HSE06@PBE gives an ultrathin sheet of skippenite (Bi2Se2Te) in R-3m (3 monolayers) a calculated lowest direct band-gap energy E_dir of 1.068 eV. As measured, bulk Bi2Se2Te (alloy, R-3m) has a band gap of 0.25 eV (ARPES at 10-80 K).